{"formula": "ErGa3", "sg": "Pm-3m", "case": "at 15 GPa", "xc": "AM05+U", "average volume per atom [Å^3/atom]": 15.7, "experiment": "ErGa3 (Pm-3m) at ambient pressure: volume 18.67 Å³/atom (diffraction)"}
{"formula": "TiSiO4", "sg": "F-43m", "case": "+0.75% biaxial strain in the (001) plane", "xc": "LAK", "average volume per atom [Å^3/atom]": 20.7}
{"formula": "Al5As2P3", "sg": "R3m, No. 160", "xc": "PBE", "average volume per atom [Å^3/atom]": 21.9}
{"formula": "collinsite (Ca2H4MgO10P2)", "xc": "PBEsol", "average volume per atom [Å^3/atom]": 9.7, "experiment": "volume 9.77 Å³/atom (diffraction)"}
{"formula": "S2SnZn", "sg": "Pm, No. 6", "xc": "LDA", "average volume per atom [Å^3/atom]": 23.2}
{"formula": "Co2Ge2Y", "sg": "I4/mmm, No. 139", "xc": "PBEsol", "average volume per atom [Å^3/atom]": 15.2}
{"formula": "O8Si3Sn", "sg": "C2, No. 5", "xc": "rigid-ion Morse (force field)", "average volume per atom [Å^3/atom]": 14.8}
{"formula": "YLuO3", "sg": "R32", "xc": "PBEsol", "average volume per atom [Å^3/atom]": 13.9}
{"formula": "C2SiW", "sg": "P3m1, No. 156", "xc": "PBE", "average volume per atom [Å^3/atom]": 11.7}
{"formula": "zinc-blende BP", "case": "+0.8% (001) biaxial strain", "xc": "WC", "average volume per atom [Å^3/atom]": 11.9, "experiment": "unstrained BP (F-43m): volume 11.68 Å³/atom (diffraction)"}
{"formula": "AlAsInP", "sg": "P3m1, No. 156", "case": "-0.8% (0001) biaxial strain", "xc": "GFN1-xTB (tight binding)", "average volume per atom [Å^3/atom]": 23.3}
{"formula": "S4TiZr", "sg": "P21212, No. 18", "xc": "r2SCAN+rVV10", "average volume per atom [Å^3/atom]": 20.6}
{"formula": "β1-PdZn", "case": "uniaxially strained by +1.6% along [001]", "xc": "r²SCAN", "average volume per atom [Å^3/atom]": 14.0, "experiment": "unstrained PdZn (P4/mmm): volume 14.06 Å³/atom (diffraction)"}
{"formula": "MoN4Nb2Zr", "sg": "P2/m, No. 10", "xc": "PBEsol", "average volume per atom [Å^3/atom]": 10.7}
{"formula": "BiLiS3", "sg": "R-3c, No. 167", "xc": "SevenNet-l3i5 (machine-learned potential)", "remark": "doubtful: it relaxed to a cell whose proportions differ from the given one's by over 8%", "average volume per atom [Å^3/atom]": 22.6}
{"formula": "cubic Br6K2Sn", "xc": "RPBE", "average volume per atom [Å^3/atom]": 36.7}
{"formula": "CuZr", "sg": "Cmcm", "xc": "revPBE", "average volume per atom [Å^3/atom]": 17.9}
{"formula": "Ba2O6TiZr", "sg": "Amm2, No. 38", "case": "+1% (100) biaxial strain", "xc": "PET-MAD-S 1.6+D3(BJ) (machine-learned potential)", "average volume per atom [Å^3/atom]": 14.1}
{"formula": "Ga2La", "sg": "P6/mmm, No. 191", "case": "-1.5% (0001) biaxial strain", "xc": "PBEsol", "average volume per atom [Å^3/atom]": 22.8, "experiment": "unstrained Ga2La (P6/mmm): volume 23.72 Å³/atom (293 K, diffraction)"}
{"formula": "AgMg", "sg": "R-3m, No. 166", "case": "-4.5% (0001) biaxial strain", "xc": "PBEsol", "average volume per atom [Å^3/atom]": 17.0, "experiment": "unstrained AgMg (Pm-3m): volume 17.64 Å³/atom (diffraction)"}
{"formula": "CdZn3Se2Te2", "sg": "Pm", "case": "+2.4% biaxial strain in the (001) plane", "xc": "Stillinger-Weber (force field)", "average volume per atom [Å^3/atom]": 27.5}
{"formula": "AuTe2I", "sg": "Pmma", "xc": "PBE", "average volume per atom [Å^3/atom]": 32.3, "experiment": "volume 30.24 Å³/atom (diffraction)"}
{"formula": "O6PbSnV2", "sg": "Fm-3m, No. 225", "xc": "PBEsol", "average volume per atom [Å^3/atom]": 11.4}
{"formula": "RuW", "sg": "Fd-3m, No. 227", "xc": "PBE", "average volume per atom [Å^3/atom]": 15.1}
{"formula": "low quartz (O2Si)", "case": "+1.6% (0001) biaxial strain", "xc": "non-SCC DFTB (tight binding)", "average volume per atom [Å^3/atom]": 12.7, "experiment": "unstrained O2Si (P3221): volume 12.55 Å³/atom (diffraction)"}
{"formula": "GeO4Si", "sg": "I41md, No. 109", "case": "-1% (001) biaxial strain", "xc": "CHGNet 0.3.0 (machine-learned potential)", "average volume per atom [Å^3/atom]": 8.7}
{"formula": "NbO6Pb2Zr", "sg": "P4/mmm, No. 123", "case": "uniaxially strained by -1.2% along [100]", "xc": "PBEsol", "average volume per atom [Å^3/atom]": 13.7}
{"formula": "Br4PbSr", "sg": "P4/nmm, No. 129", "xc": "vdW-DF-C09", "average volume per atom [Å^3/atom]": 30.0}
{"formula": "BaO6PbSrTi", "sg": "Pmm2, No. 25", "xc": "PBE", "average volume per atom [Å^3/atom]": 14.7}
{"formula": "Ge2Sb2SeSTe3", "sg": "Cm", "case": "at 2 GPa", "xc": "r²SCAN", "average volume per atom [Å^3/atom]": 28.0}
{"formula": "hcp Li", "sg": "P63/mmc, No. 194", "xc": "PET-OMat-S (machine-learned potential)", "average volume per atom [Å^3/atom]": 20.1, "experiment": "volume 21.34 Å³/atom (78 K, diffraction)"}
{"formula": "vacancy-ordered double perovskite Cs2PtBr6", "sg": "Fm-3m", "xc": "CHGNet 0.3.0 (machine-learned potential)", "average volume per atom [Å^3/atom]": 35.9}